Simulation summary

Ba2HfTiRh2Sb4 (space group C222) | HSE06 hybrid DFT | calculated band gap: 0.0 eV
orthorhombic ordered Sn<sub>0.5</sub>Si<sub>0.5</sub>O<sub>2</sub> (space group Cmmm) | GW (G₀W₀@HSE06) | calculated band gap: 5.1 eV
BaBiS3 (space group Imma) | HSE06 hybrid DFT | calculated band gap: 0.0 eV
orthorhombic NOP (space group I2<sub>1</sub>2<sub>1</sub>2<sub>1</sub>), +1.6% uniaxial strain parallel to [100] | RS-DDH | calculated band gap: 8.2 eV
orthorhombic Al<sub>2</sub>As<sub>3</sub>In (space group Imm2), P = 2 GPa | DFT (PBEsol) | calculated band gap: 1.2 eV
Zr2SnPtSe8 (space group P3m1), +3% biaxial strain in the (0001) plane, other dimensions held | DFT-LDA (remark: doubtful: the gap is so narrow that the bands may be crossed or inverted) | calculated band gap: 0.1 eV
B3PAsSb (space group P3m1), +1.6% uniaxial strain along [0001] | HSE06 hybrid DFT | calculated band gap: 1.0 eV
rhombohedral Al<sub>2</sub>O<sub>3</sub> (aluminum oxide) (space group R3m), (10-10) plane strained biaxially by +2.4%, remaining dimensions unchanged | M06-SX | calculated band gap: 6.2 eV; vs measured: unstrained Al2O3 (R-3c): band gap = 9.57 eV (at an unstated temperature, by vacuum ultraviolet spectroscopy)